{"formula": "ZrTa2C3", "sg": "Immm", "case": "(010) surface", "xc": "r2SCAN meta-GGA", "work function [eV]": 3.32}
{"formula": "BaCdSbP", "sg": "I4/mmm, No. 139", "xc": "r2SCAN+rVV10", "net moment [μB/atom]": 0.00}
{"formula": "Cs2Th2S5", "sg": "Cmce, No. 64", "xc": "r2SCAN+rVV10", "density [g/cm³]": 5.67, "energy above competing phases [meV/atom]": -19, "cohesive energy [eV/atom]": 5.38}
{"formula": "TiRhSi", "sg": "Pnma, No. 62", "xc": "r2SCAN meta-GGA", "phonon-limited resistivity at 300 K along the best direction in r2SCAN [μΩ cm]": 93.56, "ratio of the highest to the lowest resistivity by direction in r2SCAN": 1.67, "phonon-limited resistivity at 77 K by Ziman's formula in r2SCAN [μΩ cm]": 15.53, "rise of the phonon-limited resistivity with temperature at 300 K [% per K]": 0.376, "Drude lifetime of the electrons at 300 K in r2SCAN [fs]": 5.8, "plasma energy in r2SCAN [eV]": 2.72}
{"formula": "CdBeS2(102) surface", "sg": "I-42d, No. 122", "xc": "r2SCAN+rVV10", "ionization energy [eV]": 6.51}
{"formula": "CaV3O8", "sg": "C2/m, No. 12", "xc": "r2SCAN+U", "volume [Å³/atom]": 13.3}
{"formula": "ZnGa2GeN4", "sg": "I-42m, No. 121", "xc": "an independent-particle absorption spectrum (r2SCAN, shifted to HSE06's gap)", "calculated height of the onset of absorption above the band gap [eV]": 0.07, "birefringence at 589 nm": 0.003, "refractive index at 589 nm": 2.30}
{"formula": "PrGeO(10-10) surface", "sg": "R-3m, No. 166", "xc": "r2SCAN meta-GGA", "surface energy [J/m2]": 1.13}
{"formula": "Sc2Fe3Al(0001) surface", "sg": "P6_3/mmc, No. 194", "xc": "r2SCAN meta-GGA", "work function [eV]": 3.38}
{"formula": "PtSi3P2", "sg": "P1, No. 1", "xc": "HSE06 hybrid DFT", "complexity factor of the electrons in HSE06": 1.7, "electron mass in HSE06, in the lightest direction [mₑ]": 0.14, "electron mass in HSE06, in the heaviest direction [mₑ]": 1.62, "least vertical distance from the electrons' band to the next, near its edge, in HSE06 [eV]": 0.72, "assured complexity factor of the electrons in HSE06": 1.7, "assured density-of-states mass of the electrons in HSE06 [mₑ]": 0.37}
{"formula": "HfSe2S", "sg": "P2_1/m, No. 11", "xc": "r2SCAN meta-GGA", "electron-phonon coupling λ with 0.1 holes per atom in r2SCAN": 2.35, "logarithmic mean energy of the phonons that couple with 0.1 holes per atom in r2SCAN [meV]": 3.1, "superconducting temperature by anisotropic theory with 0.1 holes per atom in r2SCAN [K]": 8.5, "superconducting temperature with 0.1 holes per atom in r2SCAN [K]": 8.3}
{"formula": "RbTl2Sn2(103) surface", "sg": "I4/mmm, No. 139", "xc": "r2SCAN+rVV10", "surface energy [J/m2]": 0.49}
{"formula": "wurtzite GaN", "xc": "r2SCAN+rVV10", "energy of formation [eV/atom]": -0.71, "observed": "formation enthalpy -130 kJ/mol (a quantity whose measured values have been debated)"}
{"formula": "Cu2In2SeS3", "sg": "C2, No. 5", "xc": "HSE06 hybrid DFT", "calculated least direct gap [eV]": 1.09, "observed": "CuInSe0.5S1.5 (alloy, I-42d): band gap 1.33 eV (film, 295 K, optical transmission)"}
{"formula": "In2GeS", "sg": "I-42d, No. 122", "xc": "G0W0@r2SCAN", "calculated excess of the least direct gap over the band gap by G0W0, before the exciton [eV]": 0.00}
{"formula": "MgIn5S8", "sg": "F-43m, No. 216", "xc": "G0W0@r2SCAN", "narrowing of the bands at the Fermi level by G0W0 from r2SCAN [%]": -9, "occupied bandwidth by G0W0 from r2SCAN [eV]": 1.57, "quasiparticle weight Z at the Fermi level by G0W0 from r2SCAN": 0.668}